CsCl-type PdBe: calculated and measured properties

Melting point. Calculations give 1570 K with DFT-r2SCAN. In the lab it is 1465 °C, or 1738 K.

Volume. Calculations give 10.96 Å³/atom with MS2, 10.66 Å³/atom with DFT (LDA), 11.12 Å³/atom with DFT-r2SCAN, 11.33 Å³/atom with MACE-MPA-0 (machine-learned potential), 10.96 Å³/atom with DFT-PBEsol, 11.29 Å³/atom with PET-OMat-S (machine-learned potential), 11.38 Å³/atom with PW91, 11.03 Å³/atom with r2SCAN+rVV10, 10.96 Å³/atom with PET-OMAD-S (machine-learned potential), 11 Å³/atom with SCAN, 11.32 Å³/atom with DFT-PBE, 11.35 Å³/atom with SevenNet-0 (machine-learned potential) and 11.18 Å³/atom with optB86b-vdW. Experiment gives 11.13 Å³/atom (diffraction).

Lattice constant a. Calculations give 2.829 Å with DFT-PBE, 2.816 Å with DFT-r2SCAN and 2.798 Å with DFT-PBEsol. Experiment gives 2.819 Å (cubic) and 2.81 Å (CsCl type).